DFT results

Calculations on h-BN-type MgO (-1.6% biaxial strain parallel to (112̄0)) with rigid-ion Morse (force field) yield a volume of 11 Å3/atom. In experiments on unstrained MgO (Fm-3m), the volume is 9.34 Å³/atom (296 K, diffraction).
With DFT-r2SCAN, we obtain for orthorhombic Ag₂PdO₂ (Immm) a volume of 14 Å3/atom. Experimentally, it has a volume of 13.56 Å³/atom (diffraction).
Calculations on trigonal Al₂GaNAs₂ (P3m1) with DFT-PBE yield a volume of 19 Å3/atom.
Calculations on monoclinic Al₄NPAs₂ (Cm) with GFN1-xTB (tight binding) yield a volume of 19 Å3/atom.
Calculations on double perovskite Ba₂ZnMoO₆ with DFT-PBE yield a volume of 14 Å3/atom.
With DFT-PBE, we obtain for orthorhombic ZrTiSi₂ (Cmmm) a volume of 16 Å3/atom.
With PET-OMAD-S (machine-learned potential), we obtain for monoclinic Cd₃ZnTe₄ (Cm) (-3% biaxial strain parallel to (001)) a volume of 32 Å3/atom.
With DFT-PBEsol, we obtain for tetragonal CaHfCd₆ (P4/mmm) a volume of 22 Å3/atom.
Calculations on rhombohedral BiGaO₃ (R3̄) with SevenNet-0+D3(BJ) (machine-learned potential) (remark: doubtful: it relaxed to a cell whose proportions differ from the given one's by over 8%) yield a volume of 13 Å3/atom.
With PET-OMat-S (machine-learned potential), we obtain for tetragonal BaCaLuAsO₆ (P4₂/mmc) (-1% biaxial strain parallel to (001)) a volume of 13 Å3/atom.
Calculations on monoclinic Mo₃CrCN₃ (Pm) with PET-MAD-S 1.6 (machine-learned potential) yield a volume of 10 Å3/atom.
With DFT-PBE, we obtain for monoclinic HfMo₃N₄ (P2/m) (-1% biaxial strain parallel to (001)) a volume of 10 Å3/atom.